First-principles data

Task: estimate the HSE06 result for ordered HfZrCo₂Zn₀.₅Cd₀.₅ (C2).
Answer: calculated bandgap energy 0.00 eV

Task: estimate the PBEsol result for beryllium monosulfide (P4₂/mnm).
Answer: calculated bandgap energy 3.10 eV
Experimentally, BeS (F-43m) has a band gap of 5.5 eV.

Q: What does r²SCAN+D3(BJ) give for sodium sulfhydrate (P2₁/m) (in the NaHSe lattice)?
A: The calculated bandgap energy is 3.67 eV.

Task: estimate the HSE06 result for RhLiAgNaH₆ (P3m1).
Answer: calculated bandgap energy 2.94 eV

Task: estimate the HISS result for Li2RhGa (F-43m).
Answer: calculated bandgap energy 0.00 eV

Task: estimate the TASK result for TlGeSbI6 (P312).
Answer: calculated bandgap energy 2.40 eV

Q: What does HSE06 give for ordered Al₀.₅In₀.₅P₀.₂₅As₀.₂₅Sb₀.₅ (Fmm2) (under uniaxial strain of +1% in the [100] direction)?
A: The calculated bandgap energy is 0.93 eV.

Q: What does HSE06 give for ordered In₀.₂₅Ga₀.₇₅P₀.₂₅Sb₀.₅As₀.₂₅ (Pmm2) (under uniaxial strain of -3% in the [001] direction)?
A: The calculated bandgap energy is 0.58 eV.

Task: estimate the HSE06 result for TaSrP₂O₈ (C2/m) (+2% (001) biaxial strain).
Answer: calculated bandgap energy 0.00 eV

Q: What does DD-PBE0 give for AlInBP₃ (Cm)?
A: The calculated bandgap energy is 1.06 eV.

Q: What does HSE06 give for niobium gallium carbide MAX phase (P6₃/mmc) (-1.5% (0001) biaxial strain)?
A: The calculated bandgap energy is 0.00 eV.

Q: What does LDA give for In₆Pt (P4/mmm)?
A: The calculated bandgap energy is 0.00 eV.

Task: estimate the HISS+SOC result for W₃SiGe₅ (C2).
Answer: calculated bandgap energy 0.00 eV

Q: What does TASK give for wurtz-stannite CdCu₂SiSe₄ (under +4.5% shear between [100] and [001])?
A: The calculated bandgap energy is 1.38 eV.

Q: What does HSE06 give for InLuSi₂O₇ (C2)?
A: The calculated bandgap energy is 5.40 eV.

Task: estimate the HSE06 result for half-Heusler SnIrNb.
Answer: calculated bandgap energy 1.33 eV

Q: What does LDA give for AlZnTa₂ (I4/mmm)?
A: The calculated bandgap energy is 0.00 eV.

Q: What does DD-r²SCANH+SOC give for strontium hexafluorogermanate (Fm3̄m) (-1.2% (111) biaxial strain)?
A: The calculated bandgap energy is 13.48 eV.

Q: What does LDA give for ordered Na₀.₇₅Li₀.₂₅Cl₀.₅I₀.₅ (C2)?
A: The calculated bandgap energy is 3.46 eV.

Task: estimate the BEEF-vdW result for AuAgTa₁₀ (C2/m).
Answer: calculated bandgap energy 0.00 eV

Task: estimate the r²SCAN+D3(BJ) result for InY₂SbTe₆ (Cm).
Answer: calculated bandgap energy 0.46 eV

Q: What does HISS give for Zn₃SnSe₂Te₂ (R3m)?
A: The calculated bandgap energy is 1.34 eV.

Q: What does PBEsol+D3(BJ) give for strontium disulfide (Immm) (in the BaS₂ lattice)?
A: The calculated bandgap energy is 0.77 eV.
In the lab, SrS2 (C2/c) shows a band gap of 2.47 eV (nanostructure, diffuse reflectance).

Q: What does TASK give for ordered In₀.₆Al₀.₄Sb₀.₂As₀.₈ (R3m)?
A: The calculated bandgap energy is 0.35 eV.

Task: estimate the r²SCAN0 result for In3Al2P3Sb2 (R3m) (on the lattice of In3Al2P3As2).
Answer: calculated bandgap energy 1.32 eV

Q: What does MS2 give for Si₃Se₄ (Pbam) (under uniaxial strain of +0.8% in the [010] direction)?
A: The calculated bandgap energy is 0.00 eV.

Task: estimate the MS-PBEl result for Hf₃Si₂ (P4/mbm).
Answer: calculated bandgap energy 0.00 eV

Q: What does WC give for wurtsalt ZrZnN₂?
A: The calculated bandgap energy is 2.09 eV.

Q: What does HSE06 give for stannite-type copper cadmium tin selenide ((100) in-plane biaxial strain of -3.6%, no out-of-plane cell relaxation)?
A: The calculated bandgap energy is 0.79 eV.
In the lab, unstrained Cu2CdSnSe4 (stannite, I-42m) shows a band gap of 0.94 eV (300 K, direct, average or recommended value).

Task: estimate the r2SCAN result for VTl₃Se₃S (R3m).
Answer: calculated bandgap energy 1.75 eV

Task: estimate the HSE06 result for CuBS2 (I-42d).
Answer: calculated bandgap energy 2.79 eV
As measured, it has a band gap of 3.61 eV (powder, UV-Vis diffuse reflectance).

Q: What does PBEsol give for ZnPbCdMgSe₄ (I4̄) (under uniaxial strain of -1% in the [110] direction)?
A: The calculated bandgap energy is 1.19 eV.